Simulation summary

Within hybrid DFT (HSE06), MgAl2O4 in Cmcm is found to have a V/N of 8.5 Å³ per atom. Experimentally, MgAl2O4 (Fd-3m) has a volume of 9.42 Å³/atom (diffraction).

Within DFT (PBEsol), Hf$_{4}$PdIn in P2/m, #10 is found to have a V/N of 20.2 Å³ per atom.

Within B3PW91, In$_{3}$GaSe$_{3}$S in R3m, #160 (P = 3 GPa) is found to have a calculated E$_{g}$ (direct) of 1.534 eV.

ZrSnPtS$_{4}$Se$_{2}$ in Cm, #8 was studied in SCAN+rVV10, where its V/N equals 23.4 Å³ per atom.

Within MGGAC, Ga2AlP3 in I-4m2 is found to have a calculated band gap E$_{g}$ of 2.29 eV.

ZrRhPtIn in I$\bar{4}$m2, #119 was studied in DFT-LDA, where its electronic DOS in a window of about ±0.2 eV centered on the Fermi energy equals 0.429 states/eV per atom and its average v$_{F}$ equals 2.284 10⁵ m/s.

ZrAsP in P4/nmm, #129 was studied in DFT-LDA, where its electronic DOS in a window of about ±0.2 eV centered on the Fermi energy equals 0.371 states/eV per atom.

NbW2C2 in R-3m was studied in PET-OMAD-S (machine-learned potential), where its bulk modulus B$_{0}$ equals 294 GPa.

Within DFT-LDA, TiIrPt$_{2}$ in P4/mmm, #123 is found to have a V/N of 14.3 Å³ per atom.

Within hybrid DFT (HSE06), barium gallate (BaGa$_{2}$O$_{4}$) in Ama2, #40 is found to have a hole effective mass (harmonic mean over directions) of 1.391 mₑ, a modulus of rigidity (Hill average) of 32.43 GPa, a Hill Young's modulus E$_{H}$ of 85.73 GPa, a Γ-point frequency of the computational cell's topmost phonon branch of 805.5 cm⁻¹, a Poisson's ratio ν$_{H}$ in the Hill approximation of 0.322 and a v$_{L}$ (polycrystal) of 4.924 km/s.

Within HISS+SOC, HfTiRh6 in P4/mmm is found to have a calculated band gap E$_{g}$ of 0.00 eV.

Within DFT (r2SCAN), Ra$_{4}$S$_{3}$O in C2/m, #12 is found to have an ε$_{∞}$ (isotropic average) of 4.515 and a directionally averaged long-wavelength refractive index of 2.125.

HfV2Rh9 in P-3m1 (+0.8% biaxial strain in the (0001) plane) was studied in MACE-MPA-0 (machine-learned potential), where its V/N equals 14.6 Å³ per atom.

Ca$_{4}$N$_{2}$ClI in R$\bar{3}$m, #166 was studied in SevenNet-l3i5 (machine-learned potential), where its bulk modulus B$_{0}$ equals 56 GPa.

Within r2SCAN+D3(BJ), BaCu$_{2}$O$_{2}$ in I4$_{1}$/amd, #141 (under +2.25% shear between [001] and [100]) is found to have a wavenumber of the lowest-lying optical phonon at the Brillouin zone centre (negative if imaginary) of 48.42 cm⁻¹, an ε$_{∞}$ (isotropic average) of 5.602 and a directionally averaged long-wavelength refractive index of 2.367.

Within PET-MAD-S 1.6 (machine-learned potential), MgBeSi$_{2}$As$_{4}$ in I$\bar{4}$, #82 is found to have a wavenumber of the lowest-lying optical phonon at the Brillouin zone centre (negative if imaginary) of 101.5 cm⁻¹, a directionally averaged lattice thermal conductivity κ$_{L}$ at 300 K of 35.80 W m-1 K-1, a κ$_{ph}$(300 K) perpendicular to the c axis of 36.75 W m-1 K-1, a c-axis κ$_{lat}$ at 300 K of 33.90 W m-1 K-1 and an average lattice thermal conductivity of the isotopically pure crystal at 300 K of 36.14 W m-1 K-1.

In$_{2}$Ga$_{2}$As$_{3}$Sb in P3m1, #156 ((0001)-plane biaxial strain: -0.5%) was studied in GFN1-xTB (tight binding) (remark: without LO-TO splitting), where its top zone-centre optical mode equals 250 cm⁻¹.

RbFeSe$_{2}$ in I$\bar{4}$m2, #119 was studied in DFT (PBEsol) (remark: not the ground state), where its formation energy per atom equals -0.48 eV atom⁻¹.

Within HSE03, SrNiAuGa in R3m, #160 is found to have a V/N of 21.9 Å³ per atom.

Mg$_{2}$CdSe$_{2}$Te in Cmc2$_{1}$, #36 (ε = -3% along [100], all other strain components zero) was studied in DFT (PBEsol), where its calculated E$_{g}$ (direct) equals 1.775 eV.

Nb2TaIr in P42/mmc was studied in r2SCAN+rVV10+SOC, where its calculated band gap E$_{g}$ equals 0.00 eV.

Ti$_{2}$VC$_{2}$Si in P3m1, #156 was studied in DFT (PBEsol), where its bulk modulus B$_{0}$ equals 211 GPa.

KSr$_{2}$NSe in P4/mmm, #123 was studied in DFT (PBEsol) (remark: without LO-TO splitting), where its top zone-centre optical mode equals 348 cm⁻¹.

Within hybrid DFT (HSE06), sodium manganese trichloride (NaMnCl$_{3}$) in R$\bar{3}$, #148 is found to have a calculated band gap E$_{g}$ of 5.20 eV.